DFT results

With DFT (r2SCAN), we obtain for WPb2 (space group P6222, hexagonal) a density of 14.94 g/cm³, a mean distance to the nearest neighbour of 2.970 Å, a lattice constant a of 5.517 Å, a lattice constant c of 7.567 Å and a mean distance from the Pb site to its 10 nearest neighbours of 3.108 Å.
Calculations on GeVCSn (space group P3m1, trigonal) with PET-OMat-S (machine-learned potential) (remark: not the ground state) yield an elastic constant C44 of 18.47 GPa.
With PET-OMat-S (machine-learned potential), we obtain for Ga2AlN3 (space group P3m1, trigonal) a volume of 11.4 Å³/atom.
Experiment gives Sc2O3 (Ia-3) a volume of 11.80 Å³/atom (diffraction). With LAK, we obtain for Sc2O3 (space group P-3m1) a volume of 11.4 Å³/atom.
Calculations on Cd2SnSiO6 (space group R3, rhombohedral) (-3.6% biaxial strain in the (10-10) plane) with DFT-PBEsol yield a mean in-plane stress, positive in tension of -9.544 GPa.
Calculations on ordered Hf0.25Ti0.75O2 (space group Immm, orthorhombic) (-0.75% uniaxial strain along [010]) with DFT-PBE yield a hole mass (harmonic mean over directions) of 2.531 m_e, an energy relative to the unstrained cell of 0.747 meV/atom and a uniaxial stress, positive in tension of -2.772 GPa.
Calculations on MoSeTe (space group P-6m2, hexagonal) with PET-OMat-S+D3(BJ) (machine-learned potential) yield a shear modulus (Hill average) of 34.03 GPa, a Young's modulus (Hill average) of 84.71 GPa, an elastic constant C11 of 146.2 GPa, an elastic constant C12 of 44.61 GPa, an elastic constant C13 of 19.53 GPa and an elastic constant C33 of 74.10 GPa.
With r2SCAN+D3(BJ), we obtain for rock-salt HgO a mean Fermi velocity of 3.185 10⁵ m/s.
With PBE+U, we obtain for pyrochlore Y2V2O7 a net magnetic moment of 0.18 μB/atom.
With HSE06@PBE, we obtain for Li8HfO6 (space group R-3) (-1% biaxial strain in the (0001) plane) a calculated smallest direct gap of 7.339 eV.
Calculations on Si3As4 (space group P31c, trigonal) (-3.6% biaxial strain in the (0001) plane, other dimensions held) with PET-MAD-S 1.6+D3(BJ) (machine-learned potential) (remark: without LO-TO splitting) yield a highest zone-center phonon frequency of 461 cm-1.
Calculations on GaIn2AlO6 (space group R3) with SevenNet-l3i5 (machine-learned potential) yield an elastic constant C44 of 70.18 GPa, a Poisson's ratio (Hill average) of 0.313, a longitudinal speed of sound in a polycrystal of 6.730 km/s, a transverse speed of sound in a polycrystal of 3.514 km/s and an elastic Debye temperature of 522.9 K.
With DFT-PBEsol, we obtain for MgZn5STe5 (space group P3m1, trigonal) a bulk modulus of 49 GPa.
Calculations on TaRuN2 (space group P63/mmc, hexagonal) with PET-OMat-S (machine-learned potential) (remark: without LO-TO splitting) yield a highest zone-center phonon frequency of 651 cm-1.
With DFT-PBE, we obtain for ZrOHCl (space group Pmm2, orthorhombic) a density of states within about 0.2 eV of the Fermi level of 0.581 states/eV per atom and a mean Fermi velocity of 2.176 10⁵ m/s.
With DFT (LDA), we obtain for WPtS3Te (space group P3m1, trigonal) (remark: doubtful: it includes the strain energy of another functional's geometry) a formation energy of -0.20 eV/atom.
With SevenNet-0 (machine-learned potential), we obtain for LiSbHf2O6 (space group I-42m, tetragonal) (at 2 GPa) a volume of 12.9 Å³/atom.
With DFT-PBEsol, we obtain for ordered ZnS0.625Se0.375 (space group P3m1, trigonal) an elastic constant C13 of 43.36 GPa, an elastic constant C33 of 135.3 GPa, an elastic constant C44 of 27.40 GPa, a Poisson's ratio (Hill average) of 0.308, a longitudinal speed of sound in a polycrystal of 4.967 km/s and a transverse speed of sound in a polycrystal of 2.615 km/s.
Calculations on In5GaP6 (space group P-4m2, tetragonal) with PBE0 yield a calculated band gap of 2.22 eV.
With DFT (r2SCAN), we obtain for ordered Sn0.75Si0.25 (space group P-4m2, tetragonal) (+1.6% uniaxial strain along [110], other dimensions held) an energy relative to the unstrained cell of 1.905 meV/atom and a uniaxial stress, positive in tension of 1.273 GPa.
With TPSS, we obtain for La2ZnTi3O10 (space group I-4m2, tetragonal) a calculated band gap of 2.19 eV.
Calculations on a 2D sheet of WSe2 (+4% biaxial strain in its plane) with SevenNet-l3i5 (machine-learned potential) (remark: without LO-TO splitting) yield a highest zone-center phonon frequency of 281 cm-1.
With DFT-PBEsol, we obtain for Fe2PtCo (space group I4/mmm, tetragonal) a net magnetic moment of 1.79 μB/atom.
As measured, unstrained ZnS (8H, P63mc) has a band gap of 3.83 eV. With DFT (r2SCAN), we obtain for 8H-ZnS (space group P63mc, hexagonal) (+1.5% uniaxial strain along [0001]) a calculated band gap of 2.64 eV.